Calculated properties

formula	symmetry	case	experiment	method	remark	result
BST 50/50	Fm-3m	-	Ba0.5Sr0.5TiO3 (alloy, Pm-3m): optical gap 3.2 eV (film, spin-coated at 8000 rpm on Si(100), annealed 850 C, reflectance Tauc plot)	HSE06	-	calculated band gap 3.17 eV
Mo1 Si4 W1	P-1	-	-	MACE-MPA-0 (machine-learned potential)	-	volume 13.5 Å³ per atom
bcc Fe	Im-3m	(111) surface, 4.0 Å film	work function 4.81 eV ((111) face)	PBE+rVV10L	-	work function 4.00 eV
WMoTe2Se2	Pm	-	-	PBE+D3(BJ)	-	volume 22.0 Å³ per atom
Cu1 Ni1	P-6m2	Co substitutional on Cu, Co doping level: 8.33%	-	PBEsol	doubtful	largest spin moment on one atom 1.694 μB
SnGeSb2Te5	Cm	-	-	r2SCAN	-	formation energy -0.10 eV per atom
zinc-blende SiGe	-	-	-	LDA	-	shear modulus (Hill average) 57.66 GPa; Young's modulus (Hill average) 139.8 GPa; energy of mixing from Si and Ge in the Fd-3m structure 15.69 meV/atom; Poisson's ratio (Hill average) 0.212; longitudinal speed of sound in a polycrystal 6.323 km/s; transverse speed of sound in a polycrystal 3.821 km/s
Al1 In4 Sb5	Cm	Ge substitutional on In (site 1 of 4), 1/12 substitution	-	r²SCAN+rVV10	-	calculated gap between filled and empty levels 0.000 eV
GaAl5As6	Cm	Pb substituting for Al (site 4 of 5), 6.67% Pb	-	r2SCAN	-	lattice constant a 14.98 Å; lattice constant b 4.038 Å; lattice constant c 9.634 Å; mean distance from the doped site to its 4 nearest neighbours 2.751 Å; change in volume per atom 2.295 %
Bi1 O3 Ru1	R3c	Sn substitutional on Bi, 1/6 substitution	-	PBE	doubtful	density of states within about 0.4 eV of the Fermi level 0.585 states/eV per atom
Cd1 Mn1 Se1 Te1	R3m	(11-20) surface plane, 4.4 Å thick film	-	PBEsol	not the ground state	electron affinity 4.13 eV
Be1 Ge1 P4 Sn1 Zn1	I-4	(100) surface plane, 10.8 Å thick film	-	r2SCAN	-	ionization potential 5.01 eV
Cd4 Hg1 Te5	I-4	(100) surface plane, 10.3 Å thick film	bulk Cd4 Hg1 Te5 (alloy, F-43m): band gap 1.05 eV (300 K, optical transmission)	PBEsol	-	calculated smallest direct gap 1.008 eV
O10 Ta3 V1	Pm	Cl substitutional on O (site 3 of 10), Cl doping level: 5%	-	HSE06	doubtful	calculated widest gap near the Fermi level 2.302 eV
Ge1 Pd2 Si1	Pmn21	-	-	revPBE	-	density of states within about 0.2 eV of the Fermi level 0.247 states/eV per atom
As1 Ni2 P1	P-6m2	(11-20) surface plane, 7.0 Å thick film	-	PBEsol	-	work function 5.04 eV
Nb1 O8 Sc2 Ta1	P2	-	-	RPBE	-	mean electron effective mass 1.98 electron masses
Co2 Pd4 Si3	Amm2	(010) surface plane, 20.6 Å thick film	-	r2SCAN	-	density of states within about 0.2 eV of the Fermi level 0.447 states/eV per atom; spin polarisation near the Fermi level -40.53 %; largest spin moment on one atom 1.347 μB
δ-TiH2	Fm-3m	(110) surface, 7.8 Å film	-	PBEsol	-	work function 3.22 eV
Cd1 Hg1 S1 Se1	R3m	neutral S on the Se site, 28-atom supercell	-	r2SCAN	-	calculated gap between filled and empty levels 0.148 eV
AuAlSn2	P-3m1	(11-20) surface, 4.5 Å film	-	PBE	doubtful: it includes the strain energy of another functional's geometry	surface energy 0.56 J/m²
In2 S1 Se1	P3m1	2D sheet, layer count 3	-	PBE+D3(BJ)	doubtful	ionization potential 5.82 eV
caesium dihydrogen phosphate	P21/m	Si substitutional on P, 1/4 substitution	-	SevenNet-0 (machine-learned potential)	-	substitution energy 0.29 eV
tetragonal zirconium(IV) oxide	-	Y substitutional on Zr, 1/8 substitution	-	PBEsol	-	substitution energy 2.20 eV
BaCaAl7Ga	P2	-	-	LDA	doubtful: it includes the strain energy of another functional's geometry	energy of mixing from BaCaAl8 and BaCaGa8 in the Cmmm structure 4.431 meV/atom
LaCu2InO4	C2/m	(010) surface, 7.3 Å film	-	LDA	-	electron affinity 3.38 eV
Ga2 In2 S1 Se3	Cm	2D sheet, 1-layer-thick film	-	PBE+D3	-	cleavage energy 0.30 J/m²
C4 Nb3 Ta1	Pm-3m	-	-	PET-MAD-S 1.6 (machine-learned potential)	-	bulk modulus 222 GPa
carborundum	Imm2	-	-	PET-OMat-S (machine-learned potential)	-	highest zone-centre vibration of the computed cell 897.5 cm⁻¹; energy of mixing from Si and C in the I4/mmm structure 51.56 meV/atom
Cr2 Mo1 N2 Nb1	P4mm	-	-	PET-OMat-S (machine-learned potential)	-	formation energy -0.48 eV per atom
L12 TiZn3	-	(111) surface plane, 17.8 Å thick film	-	optB86b-vdW	doubtful: it includes the strain energy of another functional's geometry	surface energy 1.65 J/m²
K1 La1 O6 Ti2	I-42m	(100) surface plane, 5.5 Å thick film	-	PBE	-	surface energy 0.63 J/m²